Compound; Space group; Case; Method; Remark; Result; measured
LiMn6In3Sb3; P-6m2; -; PBE; doubtful: it includes the strain energy of another functional's geometry; ΔHf 0.1 eV/atom; -
HfTi2NiSi4; Pm; -; PBE; -; "crystal density 6.236 g/cm3; mean nearest-neighbor separation 2.461 angstrom; a-axis length 5.099 angstrom; b-axis lattice constant 3.701 angstrom; lattice parameter c 6.324 angstrom; β (conventional cell) 96.48 °"; -
SnSi11; R3; -; PET-OMat-S (machine-learned potential); -; lowest optical-branch frequency at the BZ center (negative for an imaginary mode) 87.41 cm^-1; -
PbF2; Fm-3m; -; PBEsol; -; "direction-averaged optical dielectric constant 3.340; zero-frequency electronic refractive index (directional average) 1.828; birefringence (ne − no) 0.000"; electronic permittivity = 2.9 (fluorite, approximate value), refractive index = 1.818 (cubic, single crystal, at 400 nm)
dinickel germanide; P63/mmc; (0001) in-plane biaxial strain of -1%; PET-MAD-S 1.6 (machine-learned potential); -; "strain energy 3.168 meV per atom; avg. in-plane stress (+ = tension) -4.452 GPa"; -
GaAlO3; Cm; -; PBE; -; theoretical Eg^dir 3.380 eV; GaAlO3 (alloy, R-3c): band gap = 6.45 eV (film, XPS energy-loss onset)
Mn4Se3Te; Pmm2; -1.2% uniaxial strain along [100]; PBE; -; "a-axis length 3.811 angstrom; b-axis lattice constant 6.253 angstrom; lattice parameter c 6.710 angstrom; crystal density 6.068 g/cm3; mean nearest-neighbor separation 2.672 angstrom; minimum first-shell distance around Mn 2.642 angstrom"; -
GeSi3; R3m; (0001) in-plane biaxial strain of -2%; PBE; without LO-TO splitting; highest optical phonon frequency at Γ 502 cm^-1; Si0.75Ge0.25 (diamond-type random alloy, Fd-3m): highest zone-centre phonon = 502 cm⁻¹ (film, 300 K, Raman scattering)
InVP2Br2; P-6m2; on the lattice of InVP2I2; revPBE; -; density of states within about 0.2 eV of the Fermi energy 0.752 states/eV per atom; -
Al3PAsSb; P3m1; -; PBEsol+D3; -; "single-crystal elastic constant C13 37.29 GPa; single-crystal elastic constant C33 138.2 GPa; single-crystal elastic constant C44 31.49 GPa; polycrystalline Poisson's ratio ν (Hill average) 0.275; empirically estimated Vickers hardness 5.514 GPa; longitudinal acoustic velocity (polycrystalline average) 5.755 km s⁻¹"; -
RuCo2Ni; P4/mmm; -; optB88-vdW; -; "density of states within about 0.2 eV of the Fermi energy 1.463 states/eV per atom; Fermi-surface average of vF 2.765 10⁵ m/s; spin polarization near EF 3.34 %; max. atomic spin moment ms 1.268 μB"; -
MoV3Se8; C2/m; -; PBEsol; -; net spin moment 0.3 μB per atom; -